First-principles data

## Lu2OSeF2 [R-3m]
HSE12+SOC results
computed band gap: 3.96 eV

## ordered In₀.₆Ga₀.₄P₀.₈Sb₀.₂ [Cm]
hybrid DFT (HSE06) results
enthalpy of formation: -0.34 eV/atom

## BaBi2S4 [R-3m]
r²SCAN+rVV10 results
remark: without LO-TO splitting
highest-frequency Γ mode without LO–TO splitting: 267 1/cm

## MgW₂Si₂ [P4/mbm]
hybrid DFT (HSE06) results
minimum optical phonon frequency ω_min at the Γ point (imaginary modes negative): 117.8 1/cm

## ordered AlP₀.₈Sb₀.₂ [I4̄], -1.5% biaxial strain in the (001) plane
B1WC results
computed band gap: 2.00 eV

## ScInAl2N4 [P2/m], -1% biaxial strain in the (001) plane
DFT (r2SCAN) results
computed band gap: 2.26 eV

## LaCoNiAs₂ [I4̄m2]
PBEsol+SOC results
electronic density of states near the Fermi level (within about 0.2 eV): 0.889 states/eV per atom
maximum spin magnetic moment on a single atom: 0.474 μB
magnitude of the largest atomic orbital magnetic moment: 0.060 μB

## Ba2Nb2O7 [C2/m]
BEEF-vdW results
compression modulus: 47 GPa

## CuCrO2 [Cmcm], +3% uniaxial strain along [100]
optPBE-vdW results
maximum spin magnetic moment on a single atom: 2.750 μB
energy relative to the unstrained structure: 5.724 meV per atom
uniaxial stress (tension positive): 5.711 GPa
experimental value: unstrained CuCrO2 (R-3m): ordered moment 2.8 μB (single crystal, for Cr, 5 K, neutron diffraction)

## Na2CdS2 [P3m1]
DFT (r2SCAN) results
a-axis length: 4.358 Å
c lattice constant: 6.732 Å
crystallographic density Dx: 3.337 g/cc
nearest-neighbor distance averaged over all atoms: 2.660 Å

## BaCdIn₃ [I4̄m2]
DFT (r2SCAN) results
compression modulus: 41 GPa

## Rh4NiPtAl6 [I4/mmm]
optB86b-vdW results
computed band gap: 0.00 eV